GePb3C3Sn (space group R3m); GGA-PBE (remark: doubtful: it includes the strain energy of another functional's geometry); ΔE_f 1.1 eV/atom
fluorite-type CoSi₂; LDA; volume 12 Å^3/atom [lab value: volume 12.87 Å³/atom (diffraction)]
rhombohedral ordered In₁.₅Al₀.₅O₃ (space group #146), +1.6% isotropic strain within the (0001) plane; HSE06@PBE; theoretical smallest direct gap 3.466 eV
defect chalcopyrite ZnGa₂S₄; GGA-PBEsol; theoretical band-gap energy 2.4 eV